DFT-LDA predicts that Al2Ga6Se5S3 in P3m1 has a formation energy from the elements of -0.66 eV per atom.

rVV10 predicts that gamma-indium monoselenide has a formation energy from the elements of -0.48 eV per atom. Measurements on it find a formation enthalpy of -118 kJ/mol (at 298 K).

MACE-MPA-0 (machine-learned potential) predicts that bismuth dioxide in I4_1/amd has a formation energy from the elements of -1.15 eV per atom.

PET-OMat-S (machine-learned potential) gives zinc tin phosphide in Aem2 a formation energy from the elements of -0.18 eV per atom. Measurements on ZnSnP2 (I-42d) find a formation enthalpy of -86.6 kJ/mol.

DFT (PBEsol) gives Cu3Ag2 in R-3m a formation energy from the elements of 0.11 eV per atom.

HSE06+D3(BJ) gives C2H10N2O5 in P21212 (remark: doubtful: it includes the strain energy of another functional's geometry) a formation energy from the elements of -0.87 eV per atom.

MACE-MPA-0 (machine-learned potential) predicts that WTiS2Se2 in P3m1 (remark: doubtful: it includes the strain energy of another functional's geometry) has a formation energy from the elements of -0.80 eV per atom.

r2SCAN meta-GGA gives Nb3TiSi2Sn2 in P3m1 a formation energy from the elements of -0.29 eV per atom.